First-principles data

1. La2RhGa4Sn2 (I4/mmm): r2SCAN reflectance (450 nm) 55 %, reflectance (550 nm) 53 %, reflectance (633 nm) 56 %, reflectance (650 nm) 56 %
2. Na3BaSr2Sb2As (#38): r2SCAN+rVV10 shifted to the HSE06 gap calculated onset above band gap 0.10 eV, onset of direct absorption at 10 per μm 2.12 eV, direct absorption at 589 nm 9.5 per μm, efficiency of an ideal solar cell 0.5 μm thick by direct absorption 27.5 %
3. HfNbN (P4/nmm): HSE06 calculated band gap 0.00 eV
4. YNpAs2 (P4/mmm): r2SCAN states at the Fermi level per eV per atom of its element (Y 4d) 0.075, states at the Fermi level per eV per atom of its element (Np 6d) 0.13, states at the Fermi level per eV per atom of its element (Np 5f) 0.31, states at the Fermi level per eV per atom of its element (As 4s) 0.001, states at the Fermi level per eV per atom of its element (As 4p) 0.076
5. Cs2TcI5Br (#107): r2SCAN+rVV10 electrons per atom (filled shells, Cs 5p) 6.0, band centre from the valence band top (filled shells, Cs 5p) -7.47 eV, electrons per atom (filled shells, Tc 4d) 5.6, band centre from the valence band top (filled shells, Tc 4d) -2.95 eV, electrons per atom (filled shells, I 5p) 5.4, band centre from the valence band top (filled shells, I 5p) -1.66 eV
6. Tl3Co2PaO6 (#12): r2SCAN+U energy of formation -1.73 eV/atom
7. Ni2HfSb (#194), 121Sb Mössbauer spectrum: r2SCAN isomer shift against InSb (Sb) 3.37 mm/s, quadrupole coupling (Sb) -1.15 mm/s, field gradient Vzz (Sb) 2.63 ×10²¹ V/m², field gradient's asymmetry (Sb) 0.00
8. Sc3TiCo8 (#160): r2SCAN electrons per atom (filled shells, Sc 3d) 2.0, band centre from the Fermi level (filled shells, Sc 3d) -2.29 eV, electrons per atom (filled shells, Ti 3d) 2.9, band centre from the Fermi level (filled shells, Ti 3d) -2.09 eV, electrons per atom (filled shells, Co 3d) 7.8, band centre from the Fermi level (filled shells, Co 3d) -2.53 eV
9. Sc6Ge2PS3 (#12): r2SCAN interband ε2 (3 eV) 9.2, interband ε2 (5 eV) 6.8
10. K2NaHgF6 (#14): r2SCAN electron density of states mass 5.4 m_e, effective density of conduction states at 300 K 3.2e+20 per cm³, distance to the next conduction band of its spin 0.00 eV, distance to the conduction bottom of the other spin 3.96 eV, hole mass 14 m_e, hole density of states mass 9.8 m_e
11. CsTe2O6 (#227): HSE06 calculated band gap 0.00 eV; vs experiment: CsTe2O6 (R-3m): band gap 1.36 eV (powder, diffuse reflectance)
12. TiV2Ir (P42/mmc): r2SCAN electrons per atom (filled shells, Ti 3d) 3.0, band centre from the Fermi level (filled shells, Ti 3d) -1.88 eV, electrons per atom (filled shells, V 3d) 3.9, band centre from the Fermi level (filled shells, V 3d) -1.70 eV, electrons per atom (filled shells, Ir 5d) 7.9, band centre from the Fermi level (filled shells, Ir 5d) -3.69 eV
13. CoPd2Cu (#166): r2SCAN volume 13.3 Å³/atom
14. CaIn2P2 (#194): r2SCAN quadrupole coupling size (In) 191 MHz, highest NQR line (In) 31.9 MHz, field gradient Vzz (P) -2.33 ×10²¹ V/m², field gradient's asymmetry (P) 0.00
15. Fe3AuN (#221): r2SCAN nearest neighbours (Fe–N) 1.94 Å, nearest neighbours (Fe–Au) 2.74 Å
16. Rh4IrAl5 (P4/mmm): r2SCAN electrons per atom (filled shells, Rh 4d) 8.5, band centre from the Fermi level (filled shells, Rh 4d) -3.64 eV, electrons per atom (filled shells, Ir 5d) 8.2, band centre from the Fermi level (filled shells, Ir 5d) -4.04 eV, electrons per atom (filled shells, Al 3p) 2.1, band centre from the Fermi level (filled shells, Al 3p) -5.05 eV